When NbTaC2 (R3m) is calculated with PBE, the formation energy per atom is -0.09 eV per atom.

We ran PBE on TaMo2C3 (P-6m2) (+0.8% uniaxial strain along [0001]) and found that its lattice parameter a is 2.955 Å, its lattice constant c is 17.23 Å, its crystal density is 10.42 g/cm^3, its average nearest-neighbour interatomic distance is 2.209 Å, its shortest Ta nearest-neighbour distance is 2.244 Å and its maximum first-shell bond length around tantalum is 2.296 Å.

We ran PBEsol on PbClI (F-43m) (remark: doubtful: the cell is unstable against strain in DFT) and found that its elastic tensor component C11 is 61.08 GPa, its elastic tensor component C12 is 22.00 GPa and its elastic tensor component C44 is -12.09 GPa.

When Al2AsSb (P3m1) is calculated with r²SCAN, the conduction-band effective mass is 0.17 m₀.

When Hf4CSb4 (I4/mmm) is calculated with PBE+rVV10L (remark: doubtful: it includes the strain energy of another functional's geometry), the formation energy per atom is 0.17 eV per atom.

We ran PBEsol on Li4CoZnIn2 (R3m) and found that its atomic volume is 15.2 Å³/atom.

Measurements on Zr (P63/mmc) at ambient pressure find a volume of 23.28 Å³/atom (diffraction). When hexagonal close-packed zirconium (at 4 GPa) is calculated with PBEsol, the atomic volume is 21.6 Å³/atom.

When Co2NiAl6 (P-3m1) is calculated with PET-OMat-S (machine-learned potential), the formation energy per atom is -0.35 eV per atom.

When BaSrZr2O6 (Cmcm) (-0.8% biaxial strain in the (001) plane) is calculated with PBE, the conduction-band effective mass is 0.60 m₀.

We ran PET-OMAD-S (machine-learned potential) on Ge4S3Se (R-3m) and found that its polycrystalline shear modulus in the Voigt-Reuss-Hill approximation is 36.50 GPa, its Hill Young's modulus EH is 93.20 GPa, its elastic tensor component C11 is 117.4 GPa, its elastic tensor component C12 is 36.98 GPa, its elastic tensor component C13 is 55.44 GPa and its elastic tensor component C33 is 95.18 GPa.

We ran AM05 on MnFe2Pt3Ni6 (Pmm2) (+3.6% biaxial strain in the (100) plane) and found that its D(E) averaged from about 0.4 eV below to about 0.4 eV above EF is 0.879 states/eV per atom, its DOS spin polarization near EF is -36.39 % and its maximum site-projected spin moment is 3.447 μB.

When Rb2SbNbO6 (Fm-3m) is calculated with r²SCAN, the atomic volume is 13.1 Å³/atom.

In the lab, unstrained SiO2 (P42/mnm) shows an optical gap of 8.75 eV (single crystal, 290 K, optical absorption threshold). We ran PBEsol on orthorhombic tridymite (silica) (C2221) (-0.75% uniaxial strain along [100]) and found that its calculated minimum direct energy gap is 5.607 eV.

Experiment gives RuSi (phase not stated) a formation enthalpy of -67 kJ/mol (298 K). When FeSi-type RuSi (P213) is calculated with PET-OMAD-S (machine-learned potential), the formation energy per atom is -0.71 eV per atom.

When a sheet of germanium selenide (GeSe) is calculated with r²SCAN, the conduction band minimum below the vacuum level is 3.36 eV.

When TiNb7N8 (P2/m) is calculated with PBE, the D(E) averaged from about 0.4 eV below to about 0.4 eV above EF is 0.414 states/eV per atom.